compound, space group, case, method, remark, volume [Å³/atom], experiment
Au3Sn, Fm-3m, -, HSEsol, -, 18.5, -
Fe6GaGe, P-6m2, -1% biaxial strain in the (0001) plane, r2SCAN, -, 12.0, -
C15 LaNi2, Fd-3m, -, optPBE-vdW, -, 17.0, volume = 16.80 Å³/atom (diffraction)
HgZn2SeTe2, P3m1, -, r2SCAN, -, 28.8, -
pyrochlore Lu2V2O7, Fd-3m, at 8 GPa, r2SCAN, -, 10.7, -
MoCr4Ga, F-43m, -, r2SCAN, -, 12.6, -
chalcopyrite CuBSe2, I-42d, 12 GPa, SCAN, -, 15.2, -
Al2B2NAs3, Amm2, -, optB88-vdW, -, 15.9, -
BaSbO3, C2/m, -, PBEsol, -, 15.1, -
IrCr2SbO8, Cmmm, -, r2SCAN, doubtful, 10.5, -
PbZn4Se2Te3, I-4m2, -, PBEsol, -, 28.4, -
Na2HgMnCl6, R3, alternating spin-up and spin-down (10-10) planes, r2SCAN, -, 23.9, -
Ti2Co4AgIr, P4/mmm, -, r2SCAN, -, 12.5, -
Pd6Cu2B, Fm-3m, -, r2SCAN, -, 13.9, -
ordered InSe1.25S0.75, Cm, "Cm ordering, 44% unlike pairs", r2SCAN+D3(BJ), -, 24.8, -
β-tungsten monoboride, Cmcm, uniaxial [010] strain of -1.6%, HISS+SOC, -, 10.1, unstrained WB (I41/amd): volume = 10.27 Å³/atom (diffraction)